First-principles data

SnOS in P213, cubic was studied in r2SCAN, where its volume equals 16 A^3/atom.

Within PET-MAD-S 1.6 (machine-learned potential), D022 TiAl3 is found to have a volume of 16 A^3/atom.

ordered Si0.5Ge2.5N4 in Cc, monoclinic ((001) in-plane biaxial strain of -1.6%) was studied in PET-OMat-S (machine-learned potential), where its volume equals 12 A^3/atom.

Within r2SCAN, ScTaO4 in C2/c is found to have a volume of 11 A^3/atom.

HfZr2TiO8 in Cm, monoclinic (-2.4% axial strain in the [100] direction) was studied in r2SCAN, where its volume equals 13 A^3/atom.

Within MACE-MPA-0 (machine-learned potential), ordered Li0.5Na0.5O in P4/mmm, tetragonal is found to have a volume of 11 A^3/atom.

In the lab, KBaFeO3 (Cmce) shows a volume of 17.81 Å³/atom (diffraction). KBaFeO3 in Cmce, orthorhombic was studied in PBE+U, where its volume equals 19 A^3/atom.

In experiments on unstrained PbTiO3 (P4mm), the volume is 12.66 Å³/atom (90 K, diffraction). tetragonal perovskite PbTiO3 ((001) in-plane biaxial strain of -1%) was studied in PBEsol, where its volume equals 13 A^3/atom.

Within PET-OMat-S (machine-learned potential), Zr2NbN3 in Immm, orthorhombic is found to have a volume of 12 A^3/atom.

Within vdW-DF-C09, chalcopyrite CuGaTe2 is found to have a volume of 28 A^3/atom.

Within PBEsol, ordered W0.8Mo0.2 in R-3m, rhombohedral is found to have a volume of 16 A^3/atom.

Experimentally, unstrained Ti3Al (P63/mmc) has a volume of 16.72 Å³/atom (300 K, diffraction). Within PBEsol, D019 Ti3Al ((0001) in-plane biaxial strain of -1.5%) is found to have a volume of 16 A^3/atom.

ordered ZnS0.6Se0.4 in R3m, rhombohedral ((10-10) in-plane biaxial strain of -1.5%) was studied in LDA, where its volume equals 20 A^3/atom.

Within SevenNet-l3i5+D3(BJ) (machine-learned potential), CaBaZr2O6 in P4/mmm is found to have a volume of 15 A^3/atom.

Sn2GePb in P-4m2 was studied in PBE, where its volume equals 35 A^3/atom.

Within PET-OMAD-S (machine-learned potential), ZrSi5N8 in Pm, monoclinic ((010) in-plane biaxial strain of -1.5%) is found to have a volume of 11 A^3/atom.

Na2CoNiO4 in P-3m1 was studied in PBE, where its volume equals 10 A^3/atom.

Experimentally, unstrained ZnO (P63mc) has a volume of 11.90 Å³/atom (293 K, diffraction). Within rev-vdW-DF2, ZnO in P4/mmm, tetragonal ((001) in-plane biaxial strain of -1%) (remark: doubtful) is found to have a volume of 14 A^3/atom.

Sr2ZrTiO6 in Fm-3m, cubic was studied in PET-OMat-S (machine-learned potential), where its volume equals 13 A^3/atom.

ScInO3 in P63/mmc, hexagonal (P = 3 GPa) was studied in PET-OMat-S (machine-learned potential), where its volume equals 13 A^3/atom.

BaSrTi2O6 in Fm-3m, cubic (-3% axial strain in the [111] direction) was studied in PBEsol, where its volume equals 12 A^3/atom.

Within PBE+D3(BJ), TaWSSe3 in P3m1, trigonal ((0001) in-plane biaxial strain of +2.25%) is found to have a volume of 21 A^3/atom.

Within PBEsol, MgZrO3 in Cmcm is found to have a volume of 12 A^3/atom.

YW2VO8 in P2/c was studied in PBE+U, where its volume equals 12 A^3/atom.